When tetragonal Mg2 Ni2 Zr1 [I4/mmm] is calculated with r2SCAN, the calculated density is 5.06 g/cm3, the ΔE vs. competing phases is 49 meV/atom, the energy of cohesion is 3.91 eV atom⁻¹ and the total DOS at the Fermi energy is 0.53 per eV per atom.
We ran optB86b-vdW on tetragonal Cl1 Li3 O1 [P4/nmm] and found that its total magnetic moment per atom is 0.00 μB per atom.
When as-grown Si:In (In concentration 10^19.45 cm⁻³, growth at 1200 °C) is calculated with VASP (PBEsol with hybrid band edges), the log₁₀(p/cm⁻³) is 18.82, the compensating charge density (log10 of the value in cm⁻³) is 14.34 and the log₁₀ solid solubility (cm⁻³) is 17.68.
When cubic Mg2 P6 Rh7 Sc2 [Pn3̄m] is calculated with r2SCAN, the total magnetic moment per atom is 0.00 μB per atom.
When Rh₃Sn on Re(0001) at 180 °C and +1.5% strain is calculated with our DFT code (PBE), the d-band center ε_d is -1.87 eV, the min. ΔE_ex with the 2nd layer is 1.05 eV, the adsorption energy of CO is -1.56 eV and the metal–CO stretching wavenumber at the top site is 443 1/cm.
When C in Al40Ga8N48 at −1% strain is calculated with HSE (32% exact exchange), the formation energy relative to the unstrained binary compounds is 20 meV per cation.
We ran r2SCAN on the (100) surface of NaLiPtSn [F-43m] (remark: perhaps lowered by a distortion) and found that its surface formation energy is 0.54 J/m².
When TiC on 1.8 nm HfO2 and 0.7 nm SiO2, cap plane with 1 Al, oxygen plane with 2 N, contact plane with 4 Al is calculated with PBE, the interfacial work of separation is 6.04 J/m².
Measurements on O1 Rb2 (Fm-3m) find a density of 4 g/cm³. When trigonal O1 Rb2 [P3̄m1] is calculated with HSE06+D3, the calculated minimum vertical gap between the valence and conduction bands is 2.71 eV, the calculated density is 3.96 g/cm3 and the ΔE vs. competing phases is 66 meV/atom.
When Si: the Si(001) surface with 1 F added and 3 Si removed, structure abbe1c is calculated with our DFT code (PBEsol), the energy referenced to the starting point is -0.07 eV.
Experimentally, O2 Ti1 (P42/mnm) has an ionisation energy of 7.36 eV (single crystal, (001) face, photoelectron spectroscopy). Experimentally, O2 Ti1 (rutile, P42/mnm) has an electron affinity of 3.9 eV (approximate). We ran r2SCAN+rVV10 on orthorhombic O2 Ti1(001) [Pmmn] and found that its semilocal ionisation potential IP = E_vac − E_V is 8.72 eV and its electron affinity at the semilocal level is 5.18 eV.
We ran our DFT code (r2SCAN, Freysoldt) on fourfold-coordinated Cl adjacent to Ti and Mg in Y₂O₃ at Δμ(O) = −4 eV and found that its optical ionisation energy of the first captured electron is 2.45 eV and its binding energy E_bind is 1.64 eV.